Computed values

## ZrRu2N3 (space group No. 139)
PBE results
magnetic moment per atom: 0.2 μB per atom

## TiSSe (space group No. 156)
LDA results
density of states within about 0.2 eV of the Fermi energy: 0.306 states/eV per atom

## Mn2NCl (space group No. 156)
RPBE results
density of states within about 0.2 eV of the Fermi energy: 0.751 states/eV per atom
mean Fermi speed: 1.843 10⁵ m/s
spin polarisation in the vicinity of the Fermi level: 37.08 %
largest local spin magnetic moment μ_spin: 2.787 μ_B

## tetragonal PbTiO3
GW (G₀W₀@PBE) results
theoretical smallest direct gap: 3.791 eV

## rock salt BaTe (space group No. 225), +3.6% strain applied along the [001] axis
PBEsol results
cell volume per atom: 43 Å^3/atom
lab value: unstrained BaTe (Fm-3m): volume 42.62 Å³/atom (diffraction)

## Ba3ZrTi2O9 (space group Cmm2), -0.8% biaxial strain in the (100) plane
r2SCAN results
unit cell dimension a: 5.745 Å
length of lattice vector b: 17.02 Å
c-axis length: 4.138 Å
volumetric mass density: 6.096 g/cc
mean nearest-neighbour distance: 2.112 Å
minimum first-shell distance around Zr: 2.056 Å

## YGaAl2N4 (space group No. 111)
PW91 results
theoretical VBM–CBM gap: 1.9 eV

## BiSb3Se2Te4 (space group R3m), -4.5% biaxial strain in the (0001) plane
PET-OMat-S+D3(BJ) (machine-learned potential) results
strain energy: 23.84 meV atom⁻¹
average in-plane stress (tensile positive): -2.901 GPa

## SbAlP2 (space group No. 8)
PBEsol results
lowest zone-center optical phonon frequency (negative if imaginary): 39.96 cm^-1

## MoSiC2 (space group No. 156)
WC results
remark: doubtful: the average over energy may be far from the value at the Fermi level itself, and can even change the other way
density of states within about 0.2 eV of the Fermi energy: 0.321 states/eV per atom

## Nb3AsP2 (space group No. 8), Cm atomic arrangement with 42% mixed pairs
PBEsol results
theoretical VBM–CBM gap: 0.0 eV

## SrSbSe3 (space group R-3)
PBE0@PBE results
theoretical smallest direct gap: 2.941 eV

## TiZr2S4Se2, freestanding sheet
r2SCAN results
remark: doubtful
CBM effective mass: 0.53 m0

## Na (space group Im-3m)
PBEsol results
cell volume per atom: 36 Å^3/atom
lab value: volume 39.49 Å³/atom (293 K, diffraction)

## Lu2ScIn9 (space group No. 164), -0.8% (11-20) biaxial strain
PBE results
ε_⊥ (normal to the (11-20) plane): 0.650 %

## InGeSbTe4 (space group No. 119)
r2SCAN results
cell volume per atom: 31 Å^3/atom